DFT results

Compound, Symmetry, System, measured, Functional, Remark, Result
cubic Ta4Si3O16, #217, -, -, r2SCAN, -, bulk modulus K 149 GPa
monoclinic YNi3Zn9, #12, "(011) slab, no spin", -, r2SCAN, -, surface energy γ 1.42 J/m2
LaIr2, Fd-3m, -, volume = 18.92 Å³/atom (diffraction), r²SCAN+rVV10, -, atomic volume 18.8 A^3/atom
WMoO6, P21/c, -, -, r²SCAN+U, with most of the surface rearranged, average surface energy of the equilibrium crystal shape 0.57 J/m2; Wulff area fraction of the main facet family 45 %; flatness of the minimum-surface-energy crystal shape 1.44; elongation of the Wulff shape 1.38; formation energy of a 5 nm nanoparticle -1.946 eV/atom
La2SmInSbAs2, P4/nmm, -, -, r2SCAN, -, density 6.51 g/cc; signed distance to the hull of all other phases (positive above) 42 meV atom⁻¹; density of states at the Fermi level 0.20 per eV per atom
cubic SrIn2O4 (strontium indate), #227, -, -, r2SCAN, -, ΔEf -2.18 eV/atom
monoclinic Be3(PO4)2 (beryllium phosphate), #15, -, -, HSE06, -, ΔEf -2.62 eV/atom
trigonal NaLi2In4Rh5F30, #147, -, -, r2SCAN, -, bulk modulus K 45 GPa
hexagonal W2Co3Si, #194, -, -, r2SCAN, -, current spin polarization P (majority minus minority) 17 %; min. plasma freq. over all directions 2.66 eV; plasma frequency maximized over polarization directions 3.32 eV; ρ × λ 14.0 10⁻¹⁶ Ω m²; product of bulk resistivity and mean free path along the most favourable axis 11.3 10⁻¹⁶ Ω m²; ρλ along the worst axis 15.8 10⁻¹⁶ Ω m²
monoclinic Cs3Ta2As4O12Cl, #11, germanium on the arsenic site (GeAs), -, "derived from HSE06, and from the study of a defect (r²SCAN, against HSE06's band edges)", -, depth of the dopant acceptor level from the nearest band edge 2.10 eV
monoclinic PbAl2O4 (lead aluminate), #8, -, -, r2SCAN, -, clamped-ion dielectric permittivity ε(∞) 3.71; frequency of the softest optical mode at the Brillouin-zone center 42 cm^-1; top of the phonon spectrum at Γ with the LO–TO correction applied 946 cm^-1
orthorhombic VRu2, #62, -, -, r2SCAN, -, average surface energy of the equilibrium crystal shape 2.88 J/m2; Wulff area fraction of the main facet family 22 %; flatness of the minimum-surface-energy crystal shape 1.01; elongation of the Wulff shape 1.02; sphericity of the equilibrium crystal shape 0.96; formation energy of a 5 nm nanoparticle 0.077 eV/atom
rhombohedral Y2Zr3Ta2C6, #166, -, -, r2SCAN, -, bulk modulus K 162 GPa
rhombohedral KPrSe2, #166, -, -, r²SCAN+rVV10, -, ΔEf -2.03 eV/atom
cubic K6Au2HgO2, #227, -, -, HSE06, -, calculated energy gap 0.00 eV
tetragonal SrZnSbF, #129, -, -, r²SCAN+rVV10, -, density 5.68 g/cc; signed distance to the hull of all other phases (positive above) -18 meV atom⁻¹; E_coh per atom 3.80 eV/atom